1. Ba-Ca-Cd compound Ba5Ca3Cd2 (P1, triclinic): r2SCAN volume 46.8 Å³ per atom
2. Mg2BN2Br (C2/c), at 4 GPa: PBEsol static dielectric constant 10.1
3. InGa3As3Sb (P3m1): HSE06 elastic constant C44 30.59 GPa, Poisson's ratio (Hill average) 0.249, Vickers hardness (empirical estimate) 5.509 GPa, longitudinal speed of sound in a polycrystal 4.501 km/s, transverse speed of sound in a polycrystal 2.601 km/s, elastic Debye temperature 290.9 K
4. Ba3PbSn2O9 (P-3m1): HSE03 calculated smallest direct gap 1.438 eV
5. Hf-V-Pt compound Hf2V3Pt (R-3m, rhombohedral), +1.5% uniaxial deformation along [0001]: OFR2 calculated band gap 0.00 eV
6. Cs2BaCaZnSe4 (Cm, monoclinic): r²SCAN+D3(BJ) (remark: doubtful: it includes the strain energy of another functional's geometry) formation energy -1.63 eV per atom
7. Nb7Au (P4/mmm): r²SCAN+SOC volume 17.9 Å³ per atom
8. Y-Sc-Ag compound Y2ScAg3 (P4/mmm, tetragonal): PET-OMAD-S (machine-learned potential) volume 21.7 Å³ per atom
9. strontium yttrium niobium oxide (Sr2YNbO6) (C2/m, monoclinic), with the lattice vectors of Sr2ScNbO6: SCAN0 calculated band gap 6.17 eV [measured: unstrained Sr2YNbO6 (P21/c): band gap = 3.9 eV (powder, diffuse reflectance)]
10. Cs4Ca2MgZnAs4 (I-42m, tetragonal): HSE06 calculated band gap 1.60 eV
11. Mg4SnTe5 (Immm): HSE06 calculated smallest direct gap 1.420 eV
12. hafnium ruthenium titanium oxide (Hf2RuTiO8) (Cmmm, orthorhombic): PBEsol volume 11.4 Å³ per atom
13. AgHg2TlTe4 (I-42m): LAK (remark: doubtful: it includes the strain energy of another functional's geometry) formation energy -0.08 eV per atom
14. Pt-Ni-Au compound Pt3Ni2Au (P4/mmm, tetragonal), under an applied pressure of 5 GPa: EAM (force field) lowest optical phonon at the zone centre (negative if imaginary) 57.03 cm⁻¹
15. Co-Pt-Ni compound CoPt2Ni (P4/mmm, tetragonal): r2SCAN volume 13.3 Å³ per atom
16. francium cesium silver fluoride (Fr2CsAgF6) (Fm-3m, cubic): HSE06 density of states within about 0.2 eV of the Fermi level 0.919 states/eV per atom
17. K-Rb-Sr-Bi compound KRb3Sr4Bi4 (I4mm, tetragonal), +1.2% (001) biaxial strain: HSE06 lattice constant a 8.201 Å, lattice constant c 17.27 Å, density 4.238 g/cm³, mean distance to the nearest neighbour 3.479 Å, shortest distance from Sr to its first shell of neighbours 3.381 Å, longest distance from Sr to its first shell of neighbours 3.403 Å
18. In2AlGa2P4As (Cm, monoclinic): r2SCAN formation energy -0.49 eV per atom
19. NbS (P-6m2): r²SCAN+rVV10 density of states within about 0.2 eV of the Fermi level 0.597 states/eV per atom, mean Fermi velocity 5.793 10⁵ m/s
20. indium gallium aluminum phosphide (InGa2AlP4) (P-4m2, tetragonal), +0.5% (001) biaxial strain: HSE06 calculated smallest direct gap 2.164 eV
21. Ca-Y-Zn-Ga compound CaYZn2Ga4 (Amm2, orthorhombic): r2SCAN volume 18.9 Å³ per atom
22. SrSiO3 (Pm-3m, cubic), under an applied pressure of 10 GPa: r2SCAN (remark: without LO-TO splitting) highest zone-center phonon frequency 686 cm⁻¹
23. VWN2 (P-62m): r2SCAN density 11.58 g/cm³, mean distance to the nearest neighbour 2.124 Å, lattice constant a 4.871 Å, lattice constant c 5.500 Å, mean distance from W to its 6 nearest neighbours 2.130 Å, mean distance from V to its 6 nearest neighbours 2.125 Å
24. L12 Pt3Ag (Pm-3m, cubic), -0.8% uniaxial deformation along [001]: HSE06 (remark: doubtful) density of states within about 0.2 eV of the Fermi level 0.640 states/eV per atom